DFT results

When Cs5LiSe3 [P-62m] (2 GPa) is calculated with LDA, the volume is 33.9 A^3/atom. When Sc2Ge2Te5 [P-3m1] is calculated with rev-vdW-DF2, the lattice parameter a is 4.168 Å, the c-axis length is 17.06 Å, the calculated density is 5.649 g/cm3 and the mean nearest-neighbor separation is 2.916 Å. When monoclinic Ga2O3 (-1% strain applied along the [010] axis) is calculated with PBE, the longest O bond length in the first coordination shell is 2.098 Å and the mean lateral strain ε_lat is 0.277 %. When LiCr2Te2O10 [C2/m] is calculated with r2SCAN, the magnetic moment is 0.33 μB per atom. When CaHfPd4P4 [C2/m] (+1% strain applied along the [010] axis) is calculated with PBE, the longest Pd bond length in the first coordination shell is 3.049 Å and the mean lateral strain ε_lat is -0.451 %. We ran PBEsol on BaFe2HfO6 [R3] and found that its calculated density is 7.250 g/cm3, its mean nearest-neighbor separation is 2.018 Å, its lattice parameter a is 5.404 Å, its c-axis length is 14.22 Å and its average distance from the Hf site to its 6 nearest neighbors is 2.095 Å. We ran PBEsol on Pt6GeSi2 [P31m] (4 GPa) and found that its calculated energy band gap is 0.00 eV. We ran PBEsol on Ga3Al3N5Sb [Cm] and found that its average distance from the Sb site to its 4 nearest neighbors is 2.500 Å. When alpha-Si3N4 (under biaxial strain of +1.5% in the (0001) plane) is calculated with GFN1-xTB (tight binding), the volume is 11.7 A^3/atom. Measurements on unstrained Si3N4 (P31c) find a volume of 10.49 Å³/atom (diffraction). We ran MACE-MPA-0 (machine-learned potential) on YSc6AlN8 [Pmm2] and found that its lowest Γ-point phonon frequency excluding acoustic modes (imaginary reported as negative) is -197.9 1/cm. When Si2N2O [Cmc21] (under biaxial strain of -3% in the (010) plane) is calculated with PBE, the calculated smallest valence-to-conduction band gap at the same k-point is 5.421 eV. We ran MACE-MPA-0 (machine-learned potential) on LiPtGa2 [Fm-3m] and found that its formation energy is -0.63 eV per atom. We ran PBEsol on VNbC2 [P-6m2] (under biaxial strain of -3% in the (0001) plane) and found that its volume is 9.6 A^3/atom. When Zr4TiO10 [Immm] is calculated with r²SCAN+D3(BJ)-ATM, the volume is 10.6 A^3/atom. We ran LDA on HfZr2S6 [P-3m1] (-2.4% biaxial strain in the (10-10) plane) and found that its calculated energy band gap is 0.00 eV. We ran PBE on cubic AlN [F-43m] (3 GPa) and found that its volume is 10.5 A^3/atom. When AlN (P63mc) at ambient pressure is measured, the volume is 10.43 Å³/atom (diffraction). We ran r2SCAN on Y2O3 [P21/m] (under biaxial strain of +1.5% in the (010) plane) and found that its lattice parameter a is 9.238 Å, its b is 3.358 Å, its c-axis length is 9.422 Å, its calculated density is 5.351 g/cm3, its mean nearest-neighbor separation is 2.265 Å and its smallest first-neighbour distance of oxygen is 2.215 Å. As measured, unstrained Y2O3 (cubic, Mn2O3 type, Ia-3) has a density of 5.01 g/cm³ (X-ray cell dimensions). We ran PET-MAD-S 1.6 (machine-learned potential) on MgAg2 [Immm] (-2.25% strain applied along the [001] axis) and found that its volume is 17.7 A^3/atom. When GeZr2O6 [I4/mmm] is calculated with PBEsol (remark: doubtful), the electronic DOS in a window of about ±0.2 eV centered on the Fermi energy is 0.018 states/eV per atom. When Rb3Cl2Br [P-3m1] is calculated with PBEsol, the ⟨ε∞⟩ is 2.701, the n∞ (orientational average) is 1.643 and the optical birefringence (extraordinary minus ordinary) is 0.000. When YGaAl4N6 [Cm] is calculated with PET-MAD-S 1.6 (machine-learned potential), the lowest Γ-point phonon frequency excluding acoustic modes (imaginary reported as negative) is 106.3 1/cm. We ran LDA on PdPTe [Cm] and found that its formation energy is -0.21 eV per atom. When double perovskite Sr2NiWO6 [I4/m] is calculated with r2SCAN, the magnetic moment is 0.00 μB per atom. We ran Stillinger-Weber (force field) on Cd2SeTe [R3m] and found that its total-energy difference E − E_P3m1 is 0.01 meV atom⁻¹.